First-principles data

cubic BaPo [Fm-3m] | r2SCAN | mean electronic relative permittivity: 6.015 | long-wavelength refractive index (mean over directions): 2.453 | birefringence (extraordinary less ordinary index): 0.000
MgSiF6 [Fm-3m] | r²SCAN+D4 | lowest optical phonon at the zone centre (negative if imaginary): -62.33 cm⁻¹ | mean electronic relative permittivity: 1.812 | long-wavelength refractive index (mean over directions): 1.346 | birefringence (extraordinary less ordinary index): 0.000
orthorhombic Pd2Ta [Immm], ε_biax = +3.6% in the (001) plane | HSE06 (remark: doubtful: the average over energy may be far from the value at the Fermi level itself, and can even change the other way) | density of states within about 0.2 eV of the Fermi level: 0.460 states/eV per atom
triclinic In2ZnS2Se2 [P1] | PBEsol | volume: 24.9 Å³ per atom
Fr2AgBiBr3Cl3 [Fmm2] | PET-MAD-S 1.6 (machine-learned potential) | bulk modulus: 27 GPa
trigonal Zr3S2Se4 [P3m1] | LDA | formation energy: -1.52 eV per atom
tetragonal Mn2ScSi2 [I4/mmm], cell parameters taken from DyMn2Si2 | r2SCAN (remark: doubtful; without LO-TO splitting) | highest zone-center phonon: 377 cm⁻¹
orthorhombic FeNiCo [Imm2] | PBEsol | lowest optical phonon at the zone centre (negative if imaginary): 153.8 cm⁻¹
orthorhombic CaB2O4 [Cccm] | PBEsol | volume: 9.5 Å³ per atom; vs expt.: CaB2O4 (Pccn): volume = 10.35 Å³/atom (diffraction)
clausthalite (PbSe), ε_biax = +1% in the (110) plane | rev-vdW-DF2 | volume: 29.7 Å³ per atom; vs expt.: unstrained PbSe (Fm-3m): volume = 28.45 Å³/atom (120 K, diffraction)
tetragonal GaCuSrN [P4/nmm] | r2SCAN | volume: 17.2 Å³ per atom
Mg2Zn2STe2Se [Pm] | PBEsol+D3(BJ) | electron effective mass: 0.15 electron masses
TiPd2 [I4/mmm], -1% uniaxial strain along [001] | PET-MAD-S 1.6 (machine-learned potential) | volume: 15.2 Å³ per atom
tetragonal In4PAsSb2 [I-42m] | MACE-MPA-0 (machine-learned potential) | formation energy: -0.15 eV per atom
rhombohedral AgMnF6 [R-3] | r2SCAN (remark: doubtful) | formation energy: -2.14 eV per atom
rhombohedral SnMgPb2Te4 [R-3m] | LDA | volume: 30.3 Å³ per atom